Calculated properties

1. Cd1 Dy2 O4 [Fd-3m]: HSE06 (remark: 4f levels left out) computed least direct gap 4.06 eV
2. P1 Ru1 S1 [P21/c]: HSE06 computed least direct gap 1.82 eV
3. TlPdCl3 [Cmcm]: r2SCAN+rVV10 computed least direct gap 1.16 eV
4. As6 Fe2 Os1 [Pnnm]: HSE06 computed least direct gap 1.59 eV
5. Cs2 F6 Li1 Lu1 [Fm-3m]: r2SCAN0 computed least direct gap 10.76 eV, density 5.62 g/cm³, energy above competing phases 33 meV/atom
6. B1 C1 Cl1 Sr1 [Cmce]: HSE06 computed least direct gap 1.58 eV
7. ordered Na0.5Li0.5CuTe [P4mm]: HSE06 computed least direct gap 1.87 eV, density 5.29 g/cm³, energy above competing phases 22 meV/atom
8. F4 K1 La1 [P4/mmm]: r2SCANh computed least direct gap 8.80 eV, density 4.12 g/cm³, energy above competing phases 19 meV/atom
9. La1 N3 W1 [C2/c]: HSE06 computed least direct gap 3.45 eV [observed: La1 N3 W1 (R3c): smallest direct gap 2.2 eV (powder)]
10. TlSbO2 [C2/c]: HSE06+D3 computed least direct gap 2.83 eV, density 7.66 g/cm³, energy above competing phases 22 meV/atom
11. Cs3 F6 Mo1 [P-31c]: PBE computed least direct gap 1.51 eV
12. H2 Mn1 O3 [Ama2]: r2SCAN+U computed least direct gap 2.55 eV
13. RbMgAs [P4/nmm]: HSE06 computed least direct gap 1.95 eV
14. B2 C2 Mg1 [P-3m1]: r2SCANh computed least direct gap 4.06 eV, density 3.17 g/cm³, energy above competing phases 202 meV/atom
15. B1 Be2 F2 K1 O3 [R32]: HSE06 computed least direct gap 8.13 eV [observed: optical gap 8.45 eV (UV absorption edge)]
16. Cs2 Mg2 Te3 [C2/m]: HSEsol computed least direct gap 2.56 eV, computed band gap with spin-orbit coupling 2.40 eV, density 4.17 g/cm³, energy above competing phases 36 meV/atom
17. H2 O4 Te1 [P21/c]: HSE06 computed least direct gap 3.69 eV
18. Ba1 K1 Sb1 [P-62m]: HSE06 computed least direct gap 1.21 eV
19. Ca2 H4 Sr1 Te1 [P4/mmm]: HSE06 computed least direct gap 2.25 eV
20. Cs1 H1 O1 [P4mm]: HSE06 computed least direct gap 5.41 eV
21. CdZrO3 [Pnma]: r2SCAN computed least direct gap 3.21 eV
22. Zn2Ru2O7 [P-31m]: r2SCAN computed least direct gap 0.13 eV
23. Ru1 S1 Si1 [Pmn21]: HSE06 computed least direct gap 1.70 eV
24. Mg1 Se3 Zn2 [I-4m2]: r2SCAN computed least direct gap 2.25 eV
25. NiFeCrO4 [Imma]: r2SCAN+U computed least direct gap 2.04 eV
26. B1 Ca2 N5 [R-3m]: HSE06 computed least direct gap 4.11 eV, density 2.15 g/cm³
27. Br1 Nb1 Se1 [C2/m]: HSE06 computed least direct gap 1.03 eV
28. Al2 Te6 Zn3 [Cm]: HSEsol computed least direct gap 2.42 eV, density 5.21 g/cm³
29. Cl3 S1 V1 [P2/c]: r2SCAN+U+rVV10 computed least direct gap 1.13 eV
30. O2 Si1 [I-43m]: PBE computed least direct gap 5.77 eV [observed: O2 Si1 (P42/mnm): optical gap 8.75 eV (single crystal, 290 K, optical absorption threshold)]
31. Br5 In4 Na1 [Cmcm]: HSE06 computed least direct gap 1.43 eV
32. Cu1 Na1 Se1 [P63/mmc]: HSE06 computed least direct gap 1.11 eV, density 4.52 g/cm³, energy above competing phases -24 meV/atom